First-principles data

At the r2SCAN+rVV10 level, B4P3N in Imm2 (+1% biaxial strain in the (010) plane) (remark: without LO-TO splitting) shows a highest-frequency Γ mode without LO–TO splitting of 1125 cm^-1.

According to PET-OMat-S (machine-learned potential), Y6Pt3AlGa2 in C2 has a G_VRH of 22.23 GPa, a polycrystalline Young's modulus (Hill) of 60.87 GPa, a highest Γ-point phonon frequency of the simulation cell of 284.7 cm^-1, a Poisson's ratio (Hill) of 0.369, a polycrystalline longitudinal elastic wave velocity v_l of 3.740 km/s and a shear sound speed (polycrystalline) of 1.703 km/s.

According to DFT-r2SCAN, Be2Si2P3Sb in C2 has a calculated band gap of 1.02 eV.

At the DFT-HSE06 level, In4NPAs2 in P-42m shows a density of states N(E) averaged over approximately E_F ± 0.2 eV of 0.032 states/eV per atom, a G_VRH of 33.54 GPa, a polycrystalline Young's modulus (Hill) of 87.40 GPa, an elastic constant C11 of 105.5 GPa, an elastic constant C12 of 58.50 GPa and an elastic constant C13 of 58.03 GPa.

According to DFT-r2SCAN, AsP3 in R3 has a unit cell dimension a of 7.930 angstrom, a lattice parameter c of 4.568 angstrom, a theoretical density of 3.361 g/cc, an average nearest-neighbor distance of 2.264 angstrom and an average nearest-neighbor distance around As (CN = 3) of 2.374 angstrom.

According to DFT-r2SCAN, Hf3BN2 in Immm (-2.25% biaxial strain in the (001) plane) (remark: without LO-TO splitting) has a highest-frequency Γ mode without LO–TO splitting of 709 cm^-1.

At the DFT-r2SCAN level, TaMo6 in R-3m shows an atomic volume of 15.9 A^3/atom.

According to PBEsol+D3(BJ), GaAlAs2 in I-42d (on the lattice of GaAlP2) has a calculated band gap of 1.13 eV.

According to r2SCAN+D3(BJ), V2MoCu in P4/nmm has an atomic volume of 13.2 A^3/atom.

According to DFT (LDA), Bi2O2Se in I4/mmm has an atomic volume of 17.7 A^3/atom. In experiments on it, the volume is 18.49 Å³/atom (diffraction).

At the rev-vdW-DF2 level, Ba4BiTaO8 in Cmmm shows a CBM effective mass of 0.57 mₑ.

At the DFT-PBEsol level, YSeO3F in P21/m (+1.5% uniaxial strain along [100]) shows a lowest optical phonon frequency at Γ (imaginary shown as negative) of 49.03 cm^-1, a one-third of the trace of the high-frequency dielectric tensor of 3.027 and a directionally averaged long-wavelength refractive index of 1.740.

At the DFT-HSE06 level, Cs2POF5 in I4mm shows a calculated smallest direct gap of 6.444 eV.

At the PET-MAD-S 1.6 (machine-learned potential) level, Mg8Te7O in P3m1 shows a G_VRH of 14.38 GPa, a polycrystalline Young's modulus (Hill) of 38.55 GPa, a highest Γ-point phonon frequency of the simulation cell of 414.9 cm^-1, a ΔH_mix relative to MgTe (P63mc) and MgO (P63mc) of 110.9 meV atom⁻¹, a Poisson's ratio (Hill) of 0.341 and a polycrystalline longitudinal elastic wave velocity v_l of 3.930 km/s.

At the PET-OMat-S (machine-learned potential) level, AuCu4Ag in F-43m shows a formation energy of 0.02 eV/atom.

At the DFT (LDA) level, WZ InAs shows an atomic volume of 27.2 A^3/atom. Experiment gives InAs (F-43m) a volume of 27.79 Å³/atom (diffraction).